## SrScCu10 (P6/mmm), P = 16 GPa
CHGNet 0.3.0 (machine-learned potential) results
volume: 12.9 Å^3/atom

## 4H-SiC (P6_3mc), P63mc starting geometry
DFT-PBEsol results
volume: 10.3 Å^3/atom
expt.: SiC (R3m): volume 10.36 Å³/atom (diffraction)

## PbSiAs2 (R3m)
DFT (LDA) results
volume: 27.8 Å^3/atom

## HfNi2Si2 (I4/mmm), under uniaxial strain of +2% in the [001] direction
MACE-MPA-0 (machine-learned potential) results
volume: 13.7 Å^3/atom

## ZnHgSSe (R3m)
PW91 results
volume: 24.8 Å^3/atom

## Ti2RhGa (Pmmm)
DFT-PBEsol results
volume: 14.7 Å^3/atom

## Cd8S3Se5 (R3m)
Stillinger-Weber (force field) results
volume: 26.6 Å^3/atom

## Pb3SnS4 (P4/mmm), under biaxial strain of +1.6% in the (110) plane
PET-OMat-S (machine-learned potential) results
volume: 27.3 Å^3/atom